Computed values

Q: What does PET-OMAD-S (machine-learned potential) give for orthorhombic cesium lead tribromide?
A: The volume per atom is 36.6 Å^3/atom.
As measured, it has a volume of 39.83 Å³/atom (diffraction).

Q: What does r2SCAN meta-GGA give for cubic K3LiO2 (Pn-3m)?
A: The unit cell dimension a is 6.131 Å, the theoretical density is 2.251 g/cm^3, the average nearest-neighbor distance is 2.655 Å, the shortest Li–X distance (X in the first shell) is 2.655 Å and the longest center-to-vertex distance in the Li coordination polyhedron is 2.655 Å.

Q: What does PET-OMat-S (machine-learned potential) give for tetragonal Sc2ZnPb (P4/mmm) (+3% uniaxial strain along [100]) (remark: without LO-TO splitting)?
A: The maximum zone-center phonon frequency (no LO-TO splitting) is 215 cm⁻¹.

Q: What does GGA-PBEsol give for cubic MnAg2Sn (Fm-3m)?
A: The lowest ω_opt(Γ) (< 0 if imaginary) is 103.4 cm⁻¹.

Task: estimate the GGA-PBEsol result for triclinic HgZnPt2F12 (P-1) (remark: without LO-TO splitting).
Answer: maximum zone-center phonon frequency (no LO-TO splitting) 617 cm⁻¹

Task: estimate the WC result for monoclinic YSc3In2N6 (Cm) (-1.5% uniaxial strain along [100]) (remark: doubtful).
Answer: average electron effective mass 0.35 m_e

Task: estimate the r2SCAN+D3(BJ) result for tetragonal Ca3Cu2O4Cl2 (I4/mmm).
Answer: density of states within about 0.4 eV of the Fermi energy 0.141 states/eV per atom

Task: estimate the GGA-PBEsol result for MnFeNi (P3m1).
Answer: density of states within about 0.2 eV of the Fermi energy 1.289 states/eV per atom and average v_F 2.778 10⁵ m/s

Q: What does MACE-MPA-0 (machine-learned potential) give for hexagonal TaMoN2 (P-6m2)?
A: The VRH shear modulus G is 147.1 GPa, the E_Hill is 390.9 GPa, the elastic modulus C11 is 579.8 GPa, the elastic modulus C12 is 265.5 GPa, the elastic modulus C13 is 247.8 GPa and the elastic modulus C33 is 757.3 GPa.

Task: estimate the MACE-MPA-0 (machine-learned potential) result for NaO (P63/mmc).
Answer: formation energy from the elements -0.79 eV per atom
Experimentally, Na2O2 (P-62m) has a formation enthalpy of -504.6 kJ/mol (298 K).

Q: What does GGA-PBEsol give for trigonal lanthanum yttrium oxide (P3m1)?
A: The static dielectric constant ε_0 is 21.9.
In experiments on LaYO3 (Pnma), the static permittivity is 29 (film, La2O3 and Y2O3 combined 1:1).

Task: estimate the PW91 result for orthorhombic Ru2Co2PdNi3 (Pmm2).
Answer: density of states within about 0.2 eV of the Fermi energy 1.551 states/eV per atom, spin polarisation of the electronic states near the Fermi level -8.90 % and maximum local spin moment 1.408 μ_B

Task: estimate the PBEsol+D3(BJ) result for tetragonal Ga2AlSbAs2 (I-4m2).
Answer: direction-averaged hole mass m_h (harmonic mean) 0.101 m_e

Task: estimate the GGA-PBEsol result for a sheet of WSTe.
Answer: average electron effective mass 0.60 m_e

Task: estimate the SevenNet-l3i5 (machine-learned potential) result for orthorhombic TaNbO4 (Cmmm) (remark: without LO-TO splitting).
Answer: maximum zone-center phonon frequency (no LO-TO splitting) 614 cm⁻¹

Q: What does GGA-PBEsol give for orthorhombic Nb3V2CN4 (Amm2) (+3% biaxial strain in the (010) plane)?
A: The volume per atom is 10.3 Å^3/atom.

Task: estimate the DFT-LDA result for cubic Fe7Mo (Im-3m) (on the lattice of Fe7Co).
Answer: density of states within about 0.2 eV of the Fermi energy 0.833 states/eV per atom, spin polarisation of the electronic states near the Fermi level 2.19 % and maximum local spin moment 2.159 μ_B

Task: estimate the PBE+U result for CsMnGeO4 (Pna21).
Answer: maximum local spin moment 3.890 μ_B

Task: estimate the GGA-PBEsol result for hexagonal LaYN2 (P-6m2) (at 5 GPa).
Answer: volume per atom 18.2 Å^3/atom

Task: estimate the GGA-PBE result for orthorhombic PtPdGeSi (Pmc21) (on the lattice of PtNiGeSi).
Answer: density of states within about 0.2 eV of the Fermi energy 0.248 states/eV per atom

Q: What does GGA-PBE give for rhombohedral Sr2Fe3Au6 (R-3c)?
A: The volume per atom is 20.4 Å^3/atom.

Q: What does GGA-PBEsol give for Pd4Se (P-421c) (+1% biaxial strain in the (001) plane, other dimensions held)?
A: The density of states within about 0.2 eV of the Fermi energy is 0.477 states/eV per atom, the strain energy E_s is 2.888 meV/atom and the average in-plane normal stress (+ tensile, − compressive) is 3.386 GPa.

Q: What does GGA-PBEsol give for rock-salt scandium monosulfide (Fm-3m) (-0.75% biaxial strain in the (110) plane)?
A: The density of states within about 0.2 eV of the Fermi energy is 0.500 states/eV per atom, the average v_F is 7.537 10⁵ m/s, the strain energy E_s is 1.197 meV/atom and the average in-plane normal stress (+ tensile, − compressive) is -1.481 GPa.

Task: estimate the MACE-MPA-0 (machine-learned potential) result for tetragonal Ta5Nb5Si6 (I-4) (+1.6% biaxial strain in the (001) plane).
Answer: volume per atom 16.2 Å^3/atom

Q: What does PET-OMAD-S+D3(BJ) (machine-learned potential) give for HfSnSSe3 (P3m1) (+3% biaxial strain in the (0001) plane)?
A: The volume per atom is 23.6 Å^3/atom.

Task: estimate the DFT-LDA result for rhombohedral BaSnO2 (R3m).
Answer: calculated band gap 1.75 eV

Q: What does PBE+D3(BJ) give for hexagonal WMoSe4 (P-6m2) (+1.2% shear strain between [1-100] and [11-20])?
A: The strain energy E_s is 0.682 meV/atom and the τ is 0.924 GPa.

Q: What does MACE-MPA-0 (machine-learned potential) give for tetragonal TiVO4 (I-4m2) (at 4 GPa)?
A: The volume per atom is 11.4 Å^3/atom.

Task: estimate the r2SCAN+rVV10 result for orthorhombic W2SSe3 (Pmn21) (+5.4% shear strain between [100] and [010]).
Answer: calculated band gap 1.07 eV

Task: estimate the GGA-PBE result for trigonal PbAs2CSe5 (P3m1) (remark: doubtful: it includes the strain energy of another functional's geometry).
Answer: formation energy from the elements 0.38 eV per atom

Q: What does DFT-LDA give for trigonal SnAsBr (P3m1) (remark: without LO-TO splitting)?
A: The maximum zone-center phonon frequency (no LO-TO splitting) is 213 cm⁻¹.

Task: estimate the CHGNet 0.3.0 (machine-learned potential) result for cubic ZrCo2 (Fd-3m).
Answer: lowest ω_opt(Γ) (< 0 if imaginary) 62.01 cm⁻¹